{"formula": "hexagonal Ga2SeS", "sg": "P-6m2, No. 187", "xc": "SevenNet-l3i5+D3(BJ) (machine-learned potential)", "ΔE_f [eV/atom]": -0.63}
{"formula": "ZnPbO2", "sg": "P4mm", "xc": "rev-vdW-DF2", "ΔE_f [eV/atom]": -1.18}
{"formula": "trigonal WSeTe", "sg": "P3m1, No. 156", "xc": "r2SCAN", "remark": "doubtful: it includes the strain energy of another functional's geometry", "ΔE_f [eV/atom]": -0.29}
{"formula": "Ga2AlPAs2", "sg": "Cm", "xc": "r2SCAN", "ΔE_f [eV/atom]": -0.53}
{"formula": "tetragonal ZrSe2", "sg": "P42/nmc, No. 137", "xc": "PBEsol", "ΔE_f [eV/atom]": -1.10}
{"formula": "cubic AuInCr4Te8", "sg": "F-43m, No. 216", "xc": "MACE-MPA-0 (machine-learned potential)", "ΔE_f [eV/atom]": -0.25}
{"formula": "monoclinic PtSTe", "sg": "Cm, No. 8", "xc": "PBEsol", "ΔE_f [eV/atom]": -0.27}
{"formula": "orthorhombic Hf2NbN3", "sg": "Cmmm, No. 65", "xc": "PBEsol", "ΔE_f [eV/atom]": -1.73}
{"formula": "cubic BaZrO3", "case": "initialized in Pm-3m symmetry", "measured": "formation enthalpy = -1779 kJ/mol (cubic perovskite, powder, 298.15 K, bomb calorimetry)", "xc": "PBE", "ΔE_f [eV/atom]": -3.28}
{"formula": "trigonal Sn2Ge3Si3", "sg": "P3m1, No. 156", "xc": "rev-vdW-DF2", "ΔE_f [eV/atom]": 0.12}
{"formula": "trigonal InGa3Se4", "sg": "P3m1, No. 156", "xc": "PET-OMAD-S (machine-learned potential)", "remark": "doubtful: it includes the strain energy of another functional's geometry", "ΔE_f [eV/atom]": -0.52}
{"formula": "tetragonal PtAgCu2", "sg": "P4/mmm, No. 123", "xc": "PBEsol", "ΔE_f [eV/atom]": -0.06}
{"formula": "cubic Cs4TiSe4", "sg": "P-43m, No. 215", "xc": "PBEsol", "ΔE_f [eV/atom]": -1.21}
{"formula": "rhombohedral YScIn2N4", "sg": "R-3m, No. 166", "case": "R-3m atomic arrangement with 0% mixed pairs", "xc": "LDA", "remark": "doubtful: it includes the strain energy of another functional's geometry", "ΔE_f [eV/atom]": -1.13}
{"formula": "tetragonal Sr2HfTiO6", "sg": "P4/mmm, No. 123", "xc": "r2SCAN", "remark": "doubtful: it includes the strain energy of another functional's geometry", "ΔE_f [eV/atom]": -3.59}
{"formula": "cubic MnZnNi4O8", "sg": "F-43m, No. 216", "xc": "PBE+U", "ΔE_f [eV/atom]": -1.31}